Calculated properties

PbSn2ZnTe4 (space group P4mm, #99) | SOGGA | volume 29 Å³ per atom
SrO2 (space group Pnma), -0.8% biaxial strain in the (001) plane | DFT-PBEsol | volume 17 Å³ per atom; vs observed: unstrained SrO2 (I4/mmm): volume 13.76 Å³/atom (diffraction)
Nb2MoAu2 (space group I4/mmm) | DFT-PBEsol | volume 17 Å³ per atom
Ag2CoAl3 (space group P4/mmm, #123) | DFT-r2SCAN | volume 15 Å³ per atom
InAl5As3P3 (space group P3m1, #156) | DFT-HSE06 | volume 22 Å³ per atom
Sb4SeTe5 (space group Imm2, #44), at 3 GPa | DFT-r2SCAN | volume 29 Å³ per atom
Sn4H8N2S2 (space group C2/c, #15), +2% biaxial strain in the (001) plane | r2SCAN+rVV10 | volume 17 Å³ per atom
Sr3AsClBr2 (space group P4/mmm, #123), +1% biaxial strain in the (001) plane | MACE-MPA-0 (machine-learned potential) | volume 35 Å³ per atom